Calculated properties

Formula & Space group & System & Theory & Remark & Result & measured \\
\hline
thenardite (Na₂SO₄) & Fddd, No. 70 & - & HSE06+D3 & - & formation energy -1.97 eV/atom & formation enthalpy -1388 kJ/mol, or -2.055 eV/atom (powder, 298.15 K, evaluated calorimetric data) \\
zinc-blende InP & F-43m & on the r2SCAN+rVV10 structure & r2SCAN meta-GGA & of the electrons alone, at long wavelengths & refractive index 3.10; birefringence Δn 0.000 & refractive index 3.549 (at 619.9 nm, spectroscopic ellipsometry) \\
bismuthinite (Bi₂S₃) & Pnma, No. 62 & - & HSE06, corrected for spin-orbit coupling & - & formation energy -0.23 eV/atom & formation enthalpy -143.1 kJ/mol (orthorhombic, 298 K) \\
ThCr2Si2-type BaPd₂As₂ & - & - & rev-vdW-DF2 & - & a-axis lattice constant 4.509 Å; unit-cell edge length c 10.427 Å & a = 4.489, c = 10.322 Å (ThCr2Si2-type tetragonal, single crystal, 300 K, powder X-ray diffraction) \\
CsCl-type LaMg & - & - & revPBE+D3 & - & a-axis lattice constant 3.883 Å & a = 3.98 Å (B2) \\
wulfenite (PbMoO₄) & I4₁/a, No. 88 & - & PBE+D3 & D3 may have made this false & high-frequency dielectric constant 5.22 & - \\
alpha-Bi₂Se₃ & - & - & B3LYP & it relaxed far from the starting structure & formation energy -0.36 eV/atom & formation enthalpy -145.5 kJ/mol (298.15 K, selected average of experimental determinations) \\
PtSe₂ & P3̄m1, No. 164 & - & optB88-vdW & without LO-TO splitting & highest Γ-point phonon frequency 211 cm^-1 & - \\
schafarzikite (FeSb₂O₄) & - & - & HSEsol & - & frequency of the highest optical mode at Γ with LO–TO splitting 762 cm^-1 & - \\
Cu₆Sn₅ & C2/c, No. 15 & - & OFR2 & - & formation energy -0.01 eV/atom & formation enthalpy -77.4 kJ/mol (η', 298 K) \\
spinel CdCr₂Se₄ & Fd3̄m, No. 227 & - & rev-vdW-DF2 & - & magnetic moment 0.86 μ_B/atom & saturation moment per atom 0.857 μB (extrapolated to 0 K) \\
olivine LiMnPO₄ & - & - & r2SCAN meta-GGA & - & a-axis lattice constant 10.411 Å; unit-cell edge length b 6.096 Å; unit-cell edge length c 4.722 Å & a = 10.46, b = 6.1, c = 4.744 Å (diffraction, on the paper's own axes) \\
zinc-blende GaP & F-43m & - & B3LYP & - & bulk modulus K 78 GPa & bulk modulus 88.7 GPa \\
thio-LISICON Li₄GeS₄ & - & using the r²SCAN-relaxed structure & r2SCANh & - & theoretical min. direct gap 3.67 eV & band gap 4.13 eV (orthorhombic) \\
TlGaTe₂ & I4/mcm, No. 140 & - & revTPSS & - & formation energy -0.37 eV/atom & - \\
perovskite KTaO₃ & - & - & r2SCAN meta-GGA & - & frequency of the highest optical mode at Γ with LO–TO splitting 807 cm^-1 & - \\
K₂B₄O₇ & P1̄, No. 2 & - & DFT (PBEsol) & - & formation energy -2.46 eV/atom & K2B4O7 (phase not stated): formation enthalpy -796.9 kcal/mol (polycrystal, 298 K, solution calorimetry) \\
pyrochlore La2Hf2O7 & Fd-3m & - & r2SCAN0 & - & a-axis lattice constant 10.739 Å & a = 10.773 Å (cubic pyrochlore, 300 K, powder XRD Rietveld) \\
cubic Laves phase ZrMo₂ & - & - & revPBE+D3 & - & elastic stiffness coefficient c33 278 GPa; elastic stiffness coefficient c44 71.1 GPa; elastic stiffness coefficient c66 71.1 GPa & - \\
CrP4 & C2/c & - & vdW-DF3-opt2 & - & formation energy -0.33 eV/atom & - \\
rock-salt NaF & Fm3̄m, No. 225 & using the r²SCAN-relaxed structure & DD-r2SCANH & - & theoretical min. direct gap 13.16 eV & band gap 11.5 eV \\
tetragonal BiOBr & P4/nmm, No. 129 & structure relaxed with r2SCAN+rVV10 & G0W0@r2SCAN & - & theoretical bandgap 3.56 eV & band gap 2.65 eV (powder, diffuse-reflectance absorption edge) \\
marcasite-type OsSb₂ & - & - & LAK & - & a-axis lattice constant 6.034 Å; unit-cell edge length b 6.815 Å; unit-cell edge length c 3.307 Å & a = 5.941, b = 6.687, c = 3.211 Å (diffraction, on the paper's own axes) \\
NaLuS2 & R-3m & - & B3LYP & - & formation energy -2.10 eV/atom & - \\
Eu9MgB20O41S2 & P63/m & - & DFT-LDA & - & magnetic moment 0.78 μ_B/atom & - \\
ScSI & Pmmn, No. 59 & - & rev-vdW-DF2 & - & theoretical bandgap 1.56 eV & - \\
YNi₂B₂C & I4/mmm, No. 139 & - & r2SCAN0 & - & formation energy -0.46 eV/atom & - \\
Co2TiGa & Fm-3m & - & optB88-vdW & - & spin moment per Co atom 0.61 Bohr magnetons & - \\
KAg2SbS3 & P-1 & on the r2SCAN structure & HISS & - & theoretical bandgap 2.95 eV & - \\
C15 LuFe₂ & Fd3̄m, No. 227 & - & MS2 & - & formation energy -0.06 eV/atom & - \\
FeB-type ThSi & - & - & OFR2 & - & cell volume per atom 23.9 Å³ per atom & volume 24.08 Å³/atom (diffraction) \\
TlPbI₃ & Cmcm, No. 63 & - & vdW-DF-cx & - & a-axis lattice constant 4.591 Å; unit-cell edge length b 14.789 Å; unit-cell edge length c 11.774 Å & a = 4.622, b = 14.871, c = 11.814 Å (295 K, powder X-ray diffraction, on the paper's own axes) \\